Task: estimate the DFT-LDA result for hexagonal-diamond germanium (remark: doubtful).
Answer: Debye temperature from elastic constants 359.6 K
As measured, Ge (phase not stated) has a Debye temperature of 374 K (listed as high-temperature value).

Task: estimate the DFT (PBE) result for ZrNbCN [R3m].
Answer: atomic volume 11.8 Å³ per atom

Task: estimate the optB88-vdW result for IrCo [R-3m] (+2.4% uniaxial strain along [0001], other dimensions held).
Answer: density of states N(E) averaged over approximately EF ± 0.4 eV 1.326 states/eV per atom and max. atomic spin moment ms 1.448 μ_B

Task: estimate the rVV10 result for WMoSe4 [P-6m2].
Answer: cell length a 3.354 angstrom, lattice parameter c 13.15 angstrom, mass per unit volume 7.720 g/cm^3 and avg. NN distance rNN 2.571 angstrom

Task: estimate the DFT (r2SCAN) result for IrMoO5 [Pmma, no. 51] (under +1.2% shear between [001] and [010]) (remark: doubtful: the cell may not be fully relaxed).
Answer: avg. NN distance rNN 1.900 angstrom and minimum first-shell distance around O 1.869 angstrom

Q: What does HSE06@PBE give for lead bromide [Pnma, no. 62] (uniaxially strained by +1% along [100])?
A: The calculated Eg^dir is 3.372 eV.

Q: What does GW (G₀W₀@PBE) give for lithium bromide [P63/mmc, no. 194] (biaxially strained by -3% in the (10-10) plane)?
A: The calculated Eg^dir is 7.149 eV.
In experiments on unstrained LiBr (NaCl structure, Fm-3m), the band gap is 7.6 eV.

Task: estimate the hybrid DFT (HSE06) result for In3P2As [P3m1] (-1% biaxial strain in the (0001) plane).
Answer: calculated band gap 1.01 eV

Task: estimate the DFT-LDA result for PbCd6S7 [R3m, no. 160].
Answer: atomic volume 24.9 Å³ per atom

Q: What does DFT (PBEsol) give for ordered Sn0.25Si0.75O2 [P2/m, no. 10]?
A: The electron effective mass m* is 0.41 m0.

Task: estimate the DFT (PBE) result for RbCaClI2 [P4/mmm, no. 123] (pressure: 4 GPa).
Answer: cell length a 5.920 angstrom, lattice parameter c 5.109 angstrom, mass per unit volume 3.848 g/cm^3, avg. NN distance rNN 2.988 angstrom and average nearest-neighbor distance at the 2-coordinate Ca site 2.554 angstrom

Task: estimate the MACE-MPA-0 (machine-learned potential) result for ordered Ba0.5Sr0.5PbO3 [P4/mmm, no. 123].
Answer: atomic volume 16.1 Å³ per atom

Q: What does DFT (r2SCAN) give for Cd2HgSeTe2 [P3m1] (+1.5% biaxial strain in the (0001) plane)?
A: The cell length a is 4.630 angstrom, the lattice parameter c is 10.96 angstrom, the mass per unit volume is 6.200 g/cm^3, the avg. NN distance rNN is 2.764 angstrom, the minimum first-shell distance around Te is 2.833 angstrom and the longest Te–X distance (X = first-shell neighbor) is 2.847 angstrom.

Task: estimate the DFT-LDA result for VNbMo2 [P2/m] (on the lattice of TaNbMo2).
Answer: density of states N(E) averaged over approximately EF ± 0.2 eV 0.780 states/eV per atom and mean magnitude of the group velocity on the Fermi surface 4.967 10⁵ m/s

Task: estimate the DFT-LDA result for Y3In5N8 [Cmm2] (-1.2% biaxial strain in the (001) plane).
Answer: atomic volume 12.7 Å³ per atom

Q: What does HSE06@PBE give for Pb2HfSnO6 [P4/mmm, no. 123]?
A: The calculated band gap is 3.63 eV.

Task: estimate the DFT (PBEsol) result for CuNi2O4 [Fd-3m, no. 227] ((001) biaxial strain, ε∥ = +1.6%, ε⊥ = 0).
Answer: avg. NN distance rNN 1.931 angstrom, minimum first-shell distance around O 1.925 angstrom and longest O–X distance (X = first-shell neighbor) 1.966 angstrom

Task: estimate the LAK result for InWO3 [Pm-3m] (+1.5% uniaxial strain along [001], other dimensions held).
Answer: calculated band gap 0.00 eV

Task: estimate the MACE-MPA-0 (machine-learned potential) result for ordered Sn0.125Si0.875 [P-43m, no. 215].
Answer: lowest zone-center optical phonon frequency (negative if imaginary) 105.3 cm^-1

Q: What does DFT (PBEsol) give for In2PAs [R3m] (+2% uniaxial strain along [11-20])?
A: The total energy per atom referenced to zero strain is 2.505 meV/atom and the longitudinal stress in uniaxial tension (+) or compression (−) is 1.516 GPa.

Q: What does GW (G₀W₀@LDA) give for lonsdaleite silicon (biaxially strained by +1.2% in the (0001) plane)?
A: The calculated Eg^dir is 1.385 eV.
Experimentally, unstrained Si (Fd-3m) has a smallest direct gap of 3.5 eV (single crystal, approximate).

Task: estimate the DFT-LDA result for orthorhombic nickel germanide [Pnma, no. 62].
Answer: cell length a 5.245 angstrom, unit-cell edge length b 3.430 angstrom, lattice parameter c 5.684 angstrom, mass per unit volume 8.529 g/cm^3, avg. NN distance rNN 2.302 angstrom and minimum first-shell distance around Ni 2.302 angstrom
When it is measured, a = 5.4, b = 3.45, c = 5.85 Å (powder, X-ray diffraction, on the paper's own axes).

Q: What does DFT (PBEsol) give for SrCaVO4 [I4mm, no. 107] (uniaxially strained by -1.6% along [001])?
A: The total magnetic moment per atom is 0.11 μB/atom.

Task: estimate the SCAN result for Na4BaS2Br2 [P4/mmm, no. 123] (remark: doubtful: it includes the strain energy of another functional's geometry).
Answer: E_form -1.64 eV/atom

Task: estimate the GW (G₀W₀@PBE) result for h-boron nitride [P63/mmc, no. 194] (uniaxial [1-100] strain of +1.6%, laterally clamped).
Answer: calculated Eg^dir 5.006 eV
As measured, BN (hexagonal layered, P63/mmc) has a smallest direct gap of 6.36 eV (film, 300 K, photocurrent excitation spectroscopy).

Task: estimate the PBE+D3 result for SiO2 [P6322] (+0.75% biaxial strain in the (11-20) plane) (remark: doubtful).
Answer: harmonic average of the effective mass of holes over crystal directions 1.737 m0

Q: What does DFT (PBE) give for CdHgZnSe3 [P3m1, no. 156]?
A: The E_form is -0.48 eV/atom.

Task: estimate the MACE-MPA-0 (machine-learned potential) result for MnMo3P4 [P-6m2, no. 187] (pressure: 5 GPa).
Answer: atomic volume 13.4 Å³ per atom

Q: What does DFT-LDA give for Al2B2N3As [R3m] (at 1 GPa)?
A: The atomic volume is 9.9 Å³ per atom.

Q: What does DFT (PBEsol) give for sodium hexafluoroaluminate [Fm-3m, no. 225] (remark: doubtful)?
A: The harmonic average of the effective mass of holes over crystal directions is 3.411 m0.

Task: estimate the DFT (PBE) result for Na4Zn2CS2 [P4/mmm, no. 123].
Answer: density of states N(E) averaged over approximately EF ± 0.2 eV 0.299 states/eV per atom

Q: What does DFT-LDA give for GaAlN2 [P3m1]?
A: The calculated band gap is 3.03 eV.